First-principles data

r2SCAN+rVV10, from the optical spectrum predicts that merenskyite (PdTe2) has a plasma energy of the free electrons of 5.64 eV. As measured, PdTe2 (P-3m1) has a plasma energy of 4.5 eV (roughly, in the basal plane, at a low temperature, from the optical conductivity's spectral weight, on a single crystal).

r2SCAN+rVV10 gives La3Sn (Pm-3m) a volume of 31.4 Å³ per atom. When it is measured, the volume is 33.65 Å³/atom (diffraction).

r2SCAN+rVV10 predicts that Hg2SnF6 (C2/m) has a volume of 16.1 Å³ per atom.

r2SCAN+rVV10 gives Rb2C6H (P-3m1) a width of the clear window above the lowest plasmon of 1.06 eV, a width of the hyperbolic range of photon energy of 0.72 eV, a chroma C* of 84, a lightness L* of 71, a redness a* of 5 and a yellowness b* of 84.